Calculated properties

beta-MoTe2 by r2SCAN+D3(BJ) (remark: doubtful) → c-axis lattice parameter 14.00 Å; vs lab value: a = 6.339, b = 3.466, c = 13.844 Å (1T' monoclinic, X-ray diffraction, on the paper's own axes)
HfCo6Ge6 [P6/mmm], +1.6% biaxial strain in the (10-10) plane by r2SCAN meta-GGA → c-axis lattice parameter 7.803 Å, volumetric mass density 9.429 g cm⁻³, nearest-neighbor distance averaged over all atoms 2.454 Å, shortest Co nearest-neighbour distance 2.417 Å, longest Co–X distance (X = first-shell neighbor) 2.638 Å, strain perpendicular to the (10-10) plane -1.006 %
Na2MoF6 [P-31m], -0.75% biaxial strain in the (10-10) plane by r2SCAN meta-GGA → c-axis lattice parameter 4.645 Å, volumetric mass density 3.579 g cm⁻³, nearest-neighbor distance averaged over all atoms 2.030 Å, shortest Na nearest-neighbour distance 2.250 Å, longest Na–X distance (X = first-shell neighbor) 2.273 Å, strain perpendicular to the (10-10) plane 0.791 %
Ti4W5 [I4/mmm], +1.2% uniaxial strain along [100] by r2SCAN meta-GGA → c-axis lattice parameter 3.152 Å, volumetric mass density 12.65 g cm⁻³, nearest-neighbor distance averaged over all atoms 2.712 Å, shortest W nearest-neighbour distance 2.701 Å, longest W–X distance (X = first-shell neighbor) 3.152 Å, mean transverse strain ε_trans -0.385 %
Ir3AgCu2 [P3m1], +0.5% biaxial strain in the (10-10) plane by r2SCAN meta-GGA → c-axis lattice parameter 13.31 Å, volumetric mass density 15.97 g cm⁻³, nearest-neighbor distance averaged over all atoms 2.615 Å, shortest Cu nearest-neighbour distance 2.515 Å, longest Cu–X distance (X = first-shell neighbor) 2.718 Å, strain perpendicular to the (10-10) plane -0.368 %
MoS3 [Imma] by r2SCAN meta-GGA (remark: doubtful: two programs disagree under PBEsol) → c-axis lattice parameter 5.602 Å
ZnP2 [R3m], +0.5% biaxial strain in the (11-20) plane by r2SCAN meta-GGA → c-axis lattice parameter 14.99 Å, volumetric mass density 4.412 g cm⁻³, nearest-neighbor distance averaged over all atoms 2.427 Å, shortest Zn nearest-neighbour distance 2.607 Å, longest Zn–X distance (X = first-shell neighbor) 2.698 Å, strain perpendicular to the (11-20) plane -0.373 %; vs lab value: unstrained ZnP2 (β, monoclinic, P21/c): density = 3.55 g/cm³
Mg2Sc2Li [I4/mmm], +3% biaxial strain in the (100) plane by r2SCAN meta-GGA → c-axis lattice parameter 19.16 Å, volumetric mass density 2.099 g cm⁻³, nearest-neighbor distance averaged over all atoms 3.046 Å, shortest Sc nearest-neighbour distance 3.003 Å, longest Sc–X distance (X = first-shell neighbor) 3.563 Å, strain perpendicular to the (100) plane -2.609 %